Formula; Space group; Case; Functional; Bulk elastic modulus [GPa]; experiment
beta-LiPb; Pm3̄m; -; DFT (PBEsol); 36; -
Sb₆Al₂N₇P; Cm; -; PET-OMat-S (machine-learned potential); 65; -
In₂GaSb₃; I4̄m2; -; PBEsol+D3; 48; -
MnZrO₃; R3c; -; rigid-ion Morse (force field); 177; -
Hf₃NbN₄; P4/mmm; -; MACE-MPA-0 (machine-learned potential); 286; -
Ga₂Al₂Sb₃As; Amm2; -; PET-OMat-S (machine-learned potential); 50; -
rocksalt AlN; -; -; PET-OMAD-S+D3(BJ) (machine-learned potential); 266; bulk modulus = 221 GPa (rock-salt, high-pressure phase, zero-pressure value, energy-dispersive XRD)
FePI; Pmn2₁; -; r2SCAN meta-GGA; 88; -
RbBiO₂; R3̄m; -; MACE-MPA-0 (machine-learned potential); 65; -
BaCu₂S₃; Cmcm; -; PET-OMat-S (machine-learned potential); 43; -
AlNbO₄; I4₁/a; -; DFT (PBE); 204; -
NaBiO₃; R3c; on the lattice of NaNbO3; MACE-MPA-0 (machine-learned potential); 150; -
ZrPtS₄; C2/m; -; PBE+D3(BJ); 39; -
LiMg₂Zn; Fm3̄m; on the lattice of LiMg2Hg; DFT (PBE); 29; -
stannite-type Ag₂ZnSnS₄; -; -; SevenNet-0 (machine-learned potential); 51; -
Sr₂IrSnO₆; P4/mmm; -; SevenNet-0 (machine-learned potential); 145; -
TaVAsP; Imm2; -; PET-OMat-S (machine-learned potential); 162; -
Mg₃Tm; Pm3̄m; -; r2SCAN+rVV10; 26; -
ZnFeO₂; P4/mmm; -; MACE-MPA-0 (machine-learned potential); 153; -
antiperovskite Sc₃BIn; Pm3̄m; -; DFT (PBEsol); 82; -
InGa₂AlSb₄; Cm; -; DFT (PBE); 43; -
alpha-PbO2-type SnO2; Pbcn; -; DFT (PBEsol); 183; bulk modulus = 208 GPa (powder, X-ray diffraction in a diamond anvil cell)
cubic BaZrO3; Pm-3m; started as Amm2; rigid-ion Morse (force field); 180; -
ZnSe; Fm-3m; -; DFT (PBEsol); 83; ZnSe (zincblende, F-43m): bulk modulus = 62 GPa (ultrasonic)